Q: What does GGA-PBE give for cubic perovskite PTO?
A: The mean atomic volume is 12.5 Å^3/atom.
When PbTiO3 (P4mm) is measured, the volume is 12.67 Å³/atom (158 K, diffraction).

Q: What does PET-OMat-S+D3(BJ) (machine-learned potential) give for RbKLa2S4 (C2/m)?
A: The mean atomic volume is 29.1 Å^3/atom.

Task: estimate the GGA-PBEsol result for Pt4Ni2Ge3 (Amm2) (-0.5% uniaxial strain along [001]).
Answer: mean atomic volume 14.3 Å^3/atom

Task: estimate the GGA-PBEsol result for scandium indium gallium oxide (ScInGa2O6) (P3m1) (at 2 gigapascals).
Answer: mean atomic volume 11.4 Å^3/atom

Task: estimate the RPBE result for fluorite-type mercury(II) fluoride.
Answer: mean atomic volume 15.8 Å^3/atom
When HgF2 (Fm-3m) is measured, the volume is 14.17 Å³/atom (diffraction).

Q: What does GGA-PBEsol give for wurtzite Si0.5Ge0.5 (under biaxial strain of -2.4% in the (0001) plane)?
A: The mean atomic volume is 20.4 Å^3/atom.

Task: estimate the rev-vdW-DF2 result for ordered W0.5Mo0.5Te2 (P-6m2) (at 4 gigapascals).
Answer: mean atomic volume 23.5 Å^3/atom

Q: What does EAM (force field) give for the Co-Ag-Cu compound CoAg2Cu (Ama2) (+1% strain applied along the [010] axis)?
A: The mean atomic volume is 14.6 Å^3/atom.

Q: What does GGA-PBEsol give for scandium aluminum antimonide (Sc5Al2Sb7) (C2/m)?
A: The mean atomic volume is 24.4 Å^3/atom.

Task: estimate the Stillinger-Weber (force field) result for ordered Cd0.5Zn0.5S (P3m1).
Answer: mean atomic volume 22.2 Å^3/atom

Q: What does MACE-MPA-0+D3(BJ) (machine-learned potential) give for Mg2SnSiO6 (R3) (+2.25% biaxial strain in the (10-10) plane)?
A: The mean atomic volume is 10.4 Å^3/atom.

Q: What does GGA-PBE give for the V-Ga-Sn compound V10Ga3Sn3 (P-62m)?
A: The mean atomic volume is 15.8 Å^3/atom.

Q: What does rev-vdW-DF2 give for mercurous oxide (Pn-3m) (at 2 gigapascals)?
A: The mean atomic volume is 23.1 Å^3/atom.

Task: estimate the r²SCAN result for indium selenide (In6Se7) (P2_1/m) (+0.8% strain applied along the [010] axis).
Answer: mean atomic volume 26.5 Å^3/atom
Experimentally, unstrained In6Se7 (P21) has a volume of 25.55 Å³/atom (diffraction).

Task: estimate the GFN1-xTB (tight binding) result for ordered Sn0.25Si0.75 (P3m1) (+1.6% strain applied along the [11-20] axis).
Answer: mean atomic volume 24.3 Å^3/atom

Q: What does PBE+D3(BJ) give for Re4S3Se5 (Cm)?
A: The mean atomic volume is 18.8 Å^3/atom.

Task: estimate the GGA-PBEsol result for 27R-SiC (R3m) (-2.4% uniaxial strain along [1-100]).
Answer: mean atomic volume 10.2 Å^3/atom
In experiments on unstrained SiC (27-layer polytype, R3m), the volume is 10.34 Å³/atom (diffraction).

Task: estimate the GGA-PBEsol result for the Ag-Cu-Pd-Sn compound Ag3Cu2PdSn2 (R3m).
Answer: mean atomic volume 16.5 Å^3/atom

Q: What does MACE-MPA-0 (machine-learned potential) give for ordered Cd0.5Hg0.5Se (P-4m2)?
A: The mean atomic volume is 30.7 Å^3/atom.

Q: What does DFT-LDA give for magnesium lead tin oxide (MgPbSn2O6) (R3)?
A: The mean atomic volume is 12.5 Å^3/atom.

Task: estimate the MACE-MPA-0 (machine-learned potential) result for LaSm (R-3m).
Answer: mean atomic volume 35.4 Å^3/atom

Q: What does GGA-PBEsol give for the Li-Zn-Ga compound LiZnGa2 (P2/m)?
A: The mean atomic volume is 15.3 Å^3/atom.

Task: estimate the GGA-PBEsol result for yavapaiite-type BaMoP2O8 (under biaxial strain of +1.6% in the (001) plane).
Answer: mean atomic volume 14.4 Å^3/atom
Experimentally, unstrained BaMoP2O8 (C2/m) has a volume of 14.06 Å³/atom (diffraction).

Q: What does MACE-MPA-0 (machine-learned potential) give for strontium zirconium ruthenium oxide (Sr2ZrRuO6) (C2/m) (+3% strain applied along the [100] axis)?
A: The mean atomic volume is 13.6 Å^3/atom.